1. Li2CdMn3O8 (space group R-3m): r2SCAN meta-GGA magnetic moment per atom 0.64 μB per atom
2. hexagonal boron nitride, +3% biaxial strain parallel to (0001): HSE06@PBE calculated E$_{gap}$ 4.57 eV; vs observed: unstrained BN (hexagonal, P63/mmc): band gap = 6.4 eV (approximate)
3. InScNP (space group No. 156), +0.75% biaxial strain parallel to (0001): GGA-PBE (remark: doubtful) mean high-frequency relative permittivity 8.964
4. NiPbC (space group No. 216): MACE-MPA-0 (machine-learned potential) V/N 15.8 Å3/atom
5. ordered Sn$_{0.5}$Ge$_{0.5}$O$_2$ (space group No. 31): GW (G₀W₀@PBE) calculated minimum direct energy gap 2.064 eV
6. ordered MoS$_{1.75}$Se$_{0.25}$ (space group No. 8): GFN1-xTB (tight binding) (remark: doubtful: it relaxed to a cell whose proportions differ from the given one's by over 8%) conduction-band effective mass 0.82 m_e
7. BeZnS$_2$ (space group No. 156), +1.5% biaxial strain parallel to (0001): HSE06@PBE calculated E$_{gap}$ 4.26 eV
8. MgCoTi₂O₆ (space group R3), uniaxial strain ε = +1.2% along [11̄00]: RPBE largest on-site spin moment 2.582 μB
9. zinc-blende indium antimonide (space group No. 216): PBE+D3(BJ) incompressibility 43 GPa; vs observed: bulk modulus = 47 GPa (zincblende)
10. rutile titanium dioxide, -0.75% biaxial strain parallel to (001): GFN1-xTB (tight binding) V/N 9.2 Å3/atom; vs observed: unstrained TiO2 (P42/mnm): volume = 10.39 Å³/atom (300 K, diffraction)
11. CoTiF$_6$ (space group No. 225), -1.5% biaxial strain parallel to (001): AM05 (remark: not the ground state) magnetic moment per atom 0.38 μB per atom
12. GeHf$_2$N$_4$ (space group No. 11): PET-OMAD-S+D3(BJ) (machine-learned potential) lowest zone-center optical phonon frequency (negative if imaginary) -107.8 cm⁻¹
13. cristobalite-type BAsO4 (space group I-4): GGA-PBEsol calculated minimum direct energy gap 4.843 eV
14. SnWO$_5$ (space group No. 6), at 15 GPa: GGA-PBE length of lattice vector a 3.652 angstrom, b 3.714 angstrom, c 6.352 angstrom, D$_{calc}$ 7.375 g/cm³, average nearest-neighbor distance 1.888 angstrom, smallest first-neighbour distance of oxygen 1.785 angstrom
15. ordered Sc$_{0.625}$In$_{0.25}$Ga$_{0.125}$N (space group No. 8): PET-OMAD-S+D3(BJ) (machine-learned potential) incompressibility 206 GPa
16. carbon (space group No. 227): MACE-MPA-0 (machine-learned potential) theoretical Vickers hardness (H$_v$, empirical model) 60.60 GPa, longitudinal acoustic velocity (polycrystalline average) 16.02 km s⁻¹, polycrystalline transverse sound velocity 10.73 km s⁻¹, θ$_D$ from the mean sound velocity 1951 K; vs observed: Vickers hardness = 10000 kgf/mm², or 98.067 GPa (diamond, natural), longitudinal speed of sound = 18.2 km/s (diamond, 298 K), transverse speed of sound = 12300 m/s (diamond), Debye temperature = 1860 K (diamond)
17. Bi$_2$OSCl$_2$ (space group No. 115): r2SCAN+D4 harmonic mean of the directional hole effective masses 0.747 m_e
18. CaCu5-type LaCo$_5$, -0.8% biaxial strain parallel to (11$\bar{2}$0): GGA-PBEsol magnetic moment per atom 1.12 μB per atom; vs observed: unstrained LaCo5 (P6/mmm): net moment = 1.41 μB/atom (at 4.2 K, by magnetisation measurements)
19. 4H-zinc sulfide (space group No. 186), initially P63mc: HSE06 hybrid DFT calculated minimum direct energy gap 3.283 eV; vs observed: band gap = 3.85 eV (4H)
20. ordered InSe$_{0.5}$S$_{0.5}$ (space group No. 156), P3m1-ordered, unlike-pair fraction 33%: PET-OMat-S+D3(BJ) (machine-learned potential) energy relative to the P$\bar{6}$m2 ordering with 33% unlike pairs 0.372 meV per atom
21. Sn$_2$PbSeTe$_2$ (space group No. 156): GGA-PBE lowest zone-center optical phonon frequency (negative if imaginary) 20.62 cm⁻¹
22. kesterite CZTS, shear strain of +2.25% between the [100] and [001] directions: DFT-LDA strain energy per atom 1.454 meV per atom, shear stress 1.103 GPa
23. TiTaO$_4$ (space group No. 65): HSE06 hybrid DFT magnetic moment per atom 0.17 μB per atom
24. PdIn (space group Pm-3m): r2SCAN meta-GGA V/N 17.5 Å3/atom
25. YSc$_4$In$_2$N$_7$ (space group No. 160), (11$\bar{2}$0) in-plane biaxial strain of -3%, no out-of-plane cell relaxation: GGA-PBEsol (remark: doubtful) conduction-band effective mass 0.46 m_e
26. CaTa2O6 (space group P42/mnm): GGA-PBEsol D$_{calc}$ 7.347 g/cm³, average nearest-neighbor distance 2.017 angstrom, length of lattice vector a 4.858 angstrom, c 9.537 angstrom, mean bond length between the Ca site and its 6 nearest neighbours 2.297 angstrom
27. RuTiCN (space group No. 186), at 2 GPa: GGA-PBEsol V/N 10.0 Å3/atom
28. barium bismuthate (space group No. 221): GGA-PBEsol E$_{form}$ -1.86 eV atom⁻¹
29. CsCl-type PdAl: MEAM (force field) V/N 13.2 Å3/atom
30. ScInN2 (space group P4/mmm), +2.4% uniaxial strain along [110]: DFT-LDA strain energy per atom 5.571 meV per atom, tension-positive uniaxial stress 6.022 GPa
31. zinc-blende cadmium telluride (space group No. 216): PBE+D3(BJ) V/N 34.3 Å3/atom; vs observed: volume = 34.01 Å³/atom (diffraction)
32. TaWCu$_6$ (space group No. 123): r2SCAN meta-GGA E$_{form}$ 0.35 eV atom⁻¹